Q: What does LAK give for pyrite-type MnSe2?
A: The unit-cell edge length a is 6.542 Å.
When MnSe2 (Pa-3) is measured, a = 6.43 Å (cubic).

Q: What does B3LYP give for fcc Sr?
A: The unit-cell edge length a is 6.079 Å.
Experimentally, Sr (Fm-3m) has a = 6.075 Å (fcc).

Q: What does RPBE give for BaTm2ZnO5 [Pnma, #62]?
A: The unit-cell edge length a is 12.391 Å, the cell length b is 5.742 Å and the unit-cell parameter c is 7.139 Å.
Measurements on it find a = 12.255, b = 5.678, c = 7.019 Å (diffraction, on the paper's own axes).

Task: estimate the vdW-DF2 result for α-Cd3As2 [I4_1/acd, #142].
Answer: unit-cell edge length a 13.419 Å and unit-cell parameter c 26.876 Å
In the lab, it shows a = 12.67, c = 25.48 Å (α, body-centered tetragonal, single crystal, X-ray Weissenberg photographs).

Task: estimate the PBE+D3 result for α-Ce3Al.
Answer: unit-cell edge length a 6.610 Å and unit-cell parameter c 5.084 Å
Experiment gives Ce3Al (P63/mmc) a = 7.04, c = 5.45 Å (hexagonal).

Q: What does SCAN give for Ba2ZnWO6 [Fm-3m]?
A: The unit-cell edge length a is 8.110 Å.
Experimentally, it has a = 8.118 Å (powder XRD).

Task: estimate the r2SCAN0 result for FeSi-type OsSi [P213].
Answer: unit-cell edge length a 4.720 Å
In experiments on it, a = 4.729 Å.

Task: estimate the r2SCAN result for cubic Laves phase ScNi2.
Answer: unit-cell edge length a 6.848 Å
In experiments on it, a = 6.926 Å (diffraction).